First-principles data

formula	symmetry	case	observed	functional	remark	result
BaHfBi2O8	C2/m	-	-	LDA	-	theoretical smallest direct gap 0.505 eV
HfNbGe2	Imm2	-	-	PET-OMat-S (machine-learned potential)	-	shear modulus (Hill average) 36.10 GPa; Young's modulus (Hill average) 98.49 GPa; Poisson's ratio (Hill average) 0.364; longitudinal speed of sound in a polycrystal 4.374 km/s; transverse speed of sound in a polycrystal 2.021 km/s; elastic Debye temperature 251.5 K
B19 MoIr	Pmma	+2% equibiaxial strain in (001), other strain components zero	-	MACE-MPA-0 (machine-learned potential)	-	energy relative to the unstrained cell 28.29 meV/atom; mean in-plane stress, positive in tension 14.19 GPa
BaMgZnSe3	Cmcm	-	-	PET-OMat-S (machine-learned potential)	-	volume 26 Å³ per atom
InGa4Sb3P2	Imm2	-	-	r2SCAN	-	highest zone-centre vibration of the computed cell 351.5 cm⁻¹; energy of mixing from InGa4Sb5 and InGa4P5 in the Imm2 structure 51.61 meV/atom
TaCo2Sb2	P-3m1	-	-	PET-OMat-S (machine-learned potential)	-	volume 21 Å³ per atom
TiNb2Ga	P42/mmc	-	-	r2SCAN	-	formation energy -0.3 eV per atom
germanium dioxide (GeO2)	I-4m2	-	GeO2 (P42/mnm): volume = 9.21 Å³/atom (diffraction)	PET-MAD-S 1.6+D3(BJ) (machine-learned potential)	-	volume 17 Å³ per atom
YRh4P3	P4/mmm	-	-	PBEsol	-	bulk modulus 204 GPa
Ca3Se2Te	P-3m1	-	-	PBEsol	-	elastic constant C13 31.84 GPa; elastic constant C33 79.70 GPa; elastic constant C44 38.75 GPa; Poisson's ratio (Hill average) 0.231; longitudinal speed of sound in a polycrystal 4.652 km/s; transverse speed of sound in a polycrystal 2.751 km/s
YCu3Ga2	Cmmm	-	-	r2SCAN	-	volume 15 Å³ per atom
magnesium telluride (MgTe)	R-3m	-1% strain applied along the [11-20] axis	unstrained MgTe (F-43m): band gap = 3.67 eV (2 K)	HSE06+D3	-	theoretical band gap 2.8 eV
SnPb3SeTe3	R3m	-	-	PBEsol	-	density 7.914 g/cm³; mean distance to the nearest neighbour 3.132 Å; lattice constant a 4.468 Å; lattice constant c 43.78 Å; mean distance from the Pb site to its first shell of neighbours 3.155 Å
SrMg2Sn2	I4/mmm	+2.4% uniaxial strain along [110], other dimensions held	-	MACE-MPA-0 (machine-learned potential)	without LO-TO splitting	highest zone-center phonon frequency 218 cm⁻¹
FrYSe2	R-3m	+1.6% uniaxial strain along [11-20], other dimensions held	-	PET-MAD-S 1.6 (machine-learned potential)	-	lowest optical phonon at the zone centre (negative if imaginary) 35.67 cm⁻¹
Au3Co2NiO6	C2/m	-	-	AM05	not the ground state	net magnetic moment 0.1 μB per atom
LiSrP	P-6m2	(11-20) in-plane biaxial strain of +2.4%	-	PBEsol	-	volume 23 Å³ per atom
Ti6O	P-31m	-	-	LDA (VWN)	-	theoretical band gap 0.0 eV
K2CuIrH6	P-3m1	(0001) in-plane biaxial strain of -0.5%	-	GW (G0W0 from r2SCAN)	-	theoretical smallest direct gap 3.324 eV
PtAu5	Cmmm	-	-	HSE06	-	lowest optical phonon at the zone centre (negative if imaginary) 67.48 cm⁻¹
CrGa2S4	P-3m1	+0.75% biaxial strain in the (0001) plane	-	r2SCAN	-	theoretical band gap 0.0 eV
Y3CuO6	P-1	-	-	MACE-MPA-0 (machine-learned potential)	-	bulk modulus 143 GPa
Sc3Ir2Sn	P4/mmm	-	-	HSE06	-	volume 19 Å³ per atom
IrPtCu2Al4	Cmm2	-	-	PBEsol	-	volume 13 Å³ per atom
BaGa2PbO6	R-3	-	-	AM05	-	theoretical band gap 2.4 eV
InAlGaP3	Cc	-	-	PBEsol	-	hole mass (harmonic mean over directions) 0.242 m_e; shear modulus (Hill average) 42.55 GPa; Young's modulus (Hill average) 108.2 GPa; highest zone-centre vibration of the computed cell 432.8 cm⁻¹; energy of mixing from InAl2P3 and InGa2P3 in the Cc structure 1.946 meV/atom; Poisson's ratio (Hill average) 0.272
ScBiS3	R3c	-	-	r2SCAN	-	lattice constant a 6.830 Å; lattice constant c 17.82 Å; density 4.846 g/cm³; mean distance to the nearest neighbour 2.600 Å
titanium disulfide (TiS2)	P42/mnm	under 4 GPa	-	r2SCAN	without LO-TO splitting	highest zone-center phonon frequency 427 cm⁻¹
InSbO3	R3m	under 3 GPa	-	r2SCAN	-	lattice constant a 5.923 Å; lattice constant c 7.517 Å; density 6.207 g/cm³; mean distance to the nearest neighbour 2.012 Å; shortest distance from Sb to its first shell of neighbours 1.996 Å; longest distance from Sb to its first shell of neighbours 1.996 Å
Mg2VO4	C2/m	-	-	HSE06	doubtful	hole mass (harmonic mean over directions) 2.555 m_e
V2PdC	R3m	-	-	r2SCAN	-	lowest optical phonon at the zone centre (negative if imaginary) 107.9 cm⁻¹
α-cristobalite SiO2	P41212	-1% biaxial strain in the (100) plane	unstrained SiO2 (P41212): volume = 14.11 Å³/atom (10 K, diffraction)	non-SCC DFTB (tight binding)	-	volume 13 Å³ per atom